Calculated properties

Calculations on ordered Hf$_{0.75}$Ti$_{0.25}$GaSb in I4mm with PET-OMat-S (machine-learned potential) yield an E$_{f}$ of -0.32 eV atom⁻¹.
Calculations on Hf$_{3}$TaS$_{6}$Se$_{2}$ in C2/m with r²SCAN+D3(BJ) yield a length of lattice vector a of 11.96 Å, a b-axis length of 7.159 Å, a c of 6.213 Å, a density ρ of 6.657 g/cc, a mean nearest-neighbour (NN) spacing of 2.516 Å and an angle β between the conventional lattice vectors a and c of 90.01 degrees.
With r2SCAN meta-GGA, we obtain for C49 HfSi2 in Cmcm (+1.5% biaxial strain in the (010) plane, other dimensions held) a density of states within about 0.2 eV of the Fermi energy of 0.244 states/eV per atom, a strain-induced change in total energy of 8.079 meV/atom and a mean biaxial stress (tension positive) of 5.162 GPa.
Calculations on ordered In$_{0.5}$Ga$_{0.5}$P$_{0.5}$Sb$_{0.5}$ in Pmm2 with HISS yield a theoretical electronic band gap of 0.95 eV.
Calculations on ZB gallium arsenide with N12 yield an average volume per atom of 22.5 A^3/atom. Experiment gives it a volume of 22.59 Å³/atom (diffraction).
Calculations on CrVO4-type indium vanadate (biaxial ε$_{∥}$ = +1.5%, (100) plane) with HSE06 hybrid DFT yield a theoretical electronic band gap of 4.71 eV.
With WC, we obtain for ZrTaW2Ge2 in P4mm a density of states within about 0.2 eV of the Fermi energy of 0.679 states/eV per atom.
With MACE-MPA-0 (machine-learned potential), we obtain for Li2Al2SeS3 in C2 a Hill shear modulus of 22.34 GPa, an E$_{VRH}$ of 57.23 GPa, a Poisson's ratio (Voigt–Reuss–Hill average) of 0.281, a v$_{L}$ (polycrystal) of 5.520 km s⁻¹, a speed of sound (shear waves, polycrystal) of 3.049 km s⁻¹ and an elastic-constant Debye temperature T$_{D}$ of 366.7 K.
Calculations on Mg$_{4}$NiZn$_{3}$ in P4/mmm with SevenNet-l3i5 (machine-learned potential) (remark: doubtful: it relaxed to a cell whose proportions differ from the given one's by over 8%) yield a Hill shear modulus of 11.82 GPa, an E$_{VRH}$ of 33.13 GPa, an elastic modulus C$_{11}$ of 72.64 GPa, an elastic modulus C$_{12}$ of 55.34 GPa, an elastic modulus C$_{13}$ of 55.23 GPa and an elastic modulus C$_{33}$ of 53.79 GPa.
With r2SCAN meta-GGA, we obtain for Eu2Ag2Al in Immm a bulk elastic modulus of 49 GPa.
Calculations on KNa2TlBr2Cl2 in P2/m with r2SCAN meta-GGA yield an average volume per atom of 29.2 A^3/atom.
Calculations on TiNiCuAl in F-43m (biaxial ε$_{∥}$ = +0.5%, (001) plane) with HSE06 hybrid DFT (remark: without LO-TO splitting) yield an ω$_{max}$(Γ) of 313 cm^-1.
Calculations on Al$_{2}$B$_{3}$N$_{5}$ in Imm2 (biaxial ε$_{∥}$ = +2%, (001) plane) with PET-OMAD-S+D3(BJ) (machine-learned potential) yield a strain-induced change in total energy of 9.135 meV/atom and a mean biaxial stress (tension positive) of 9.627 GPa.
With rVV10, we obtain for AgMg$_{3}$Zn$_{2}$ in Amm2 a density of states within about 0.4 eV of the Fermi energy of 0.297 states/eV per atom and an alloy formation enthalpy from the P-62m parent compounds AgZn$_{5}$ and AgMg$_{5}$ of -51.88 meV/atom.
With PET-OMAD-S (machine-learned potential), we obtain for YSc$_{2}$In$_{2}$N$_{5}$ in C2/m an E$_{f}$ of -1.12 eV atom⁻¹.
Calculations on infinite-layer CaCuO$_{2}$ (biaxial ε$_{∥}$ = +1%, (100) plane) with HSE06 hybrid DFT yield an average volume per atom of 11.9 A^3/atom.